Computed values

AgSe in Fm-3m was studied in PET-OMat-S (machine-learned potential), where its volume equals 21.0 Å³ per atom.
beta-NiZn in Pm-3m was studied in LAK, where its volume equals 12.3 Å³ per atom. In experiments on it, the volume is 12.30 Å³/atom (diffraction).
InAlP2 in R-3m was studied in DFT (PBEsol), where its volume equals 18.1 Å³ per atom.
HfTiC2 in R-3m was studied in SevenNet-l3i5 (machine-learned potential), where its volume equals 11.4 Å³ per atom.
Y3AlAs4 in P3m1 (pressurized to 8 GPa) was studied in SCAN (remark: doubtful: the cell's symmetry or starting geometry may have kept it from a lower structure), where its volume equals 25.5 Å³ per atom.
Within DFT (PBEsol), BST 50/50 in Pm (+2.4% biaxial strain parallel to (100)) is found to have a volume of 12.6 Å³ per atom.
CsAsBr4 in Cmmm was studied in DFT (PBEsol), where its volume equals 39.5 Å³ per atom.
Within DFT (PBE), La2SSe2 in P-6m2 (-1% biaxial strain parallel to (10-10)) is found to have a volume of 34.8 Å³ per atom.
Within PBE+D3(BJ), BiInSe2Te in R3m is found to have a volume of 28.5 Å³ per atom.
Within vdW-DF, HfSnO4 in Cmmm (+1% uniaxial strain along [001]) is found to have a volume of 13.2 Å³ per atom.
Within SevenNet-0 (machine-learned potential), RuFeAl2 in P4/mmm (pressurized to 4 GPa) is found to have a volume of 12.6 Å³ per atom.
Within DFT (PBEsol), NaLaAlTaO6 in F-43m is found to have a volume of 11.4 Å³ per atom.